Simulation summary

CdIn4Sb4S (R3m); DFT (r2SCAN); cell volume per atom: 33.4 Å3/atom
Cu8Ag (R-3, no. 148); DFT (PBEsol); cell volume per atom: 12.0 Å3/atom
L12 Pd3V, +0.5% (001) biaxial strain; DFT (r2SCAN); cell volume per atom: 14.6 Å3/atom [experiment: unstrained Pd3V (I4/mmm): volume 14.34 Å³/atom (diffraction)]
Si5Ge6C (P3m1, no. 156), under uniaxial strain of +1.5% in the [0001] direction; SOGGA; cell volume per atom: 19.8 Å3/atom